| compound | space group | system | functional | volume [Å^3/atom] | expt. |
|---|---|---|---|---|---|
| beta′-AgZn | Pm-3m | +2% uniaxial strain along [111] | GGA-PBEsol | 15.3 | unstrained AgZn (Pm-3m): volume 15.72 Å³/atom (diffraction) |